Simulation summary

Formula	Symmetry	experimental value	Method	Volume per atom [Å³ per atom]
Bi3Ba6O	#36	-	GGA-PBEsol	44.3
Zr4CN	#74	-	GGA-PBEsol	16.4
InCdSbTe	#25	-	HSEsol	34.1
popovite (Cu5O10As2)	-	-	r²SCAN+U	11.9
VP2 (vanadium diphosphide)	#12	-	r²SCAN	13.6
Nb3Se2	#139	-	optB86b-vdW	19.5
CaRhBe	P4/nmm	-	vdW-DF3-opt2	18.3
Bi2YLi3	#164	-	r²SCAN	22.7
Cu2LaSb2	#63	-	r²SCAN+rVV10	22.1
NaLuS2	R-3m	volume = 21.49 Å³/atom (293 K, diffraction)	HSE	21.8
SnCu4Mn	#216	-	r²SCAN	13.8
Hf3SiC	Cmcm	-	r²SCAN	16.4
CdAg2SiSe2S2	#5	-	r²SCAN	23.8
NaNbO8P2	#14	-	r²SCAN	14.5
Sc4GeS3	#166	-	r²SCAN	18.6
Sm3Li4Ge4	#71	volume = 19.51 Å³/atom (200 K, diffraction)	r²SCAN	19.6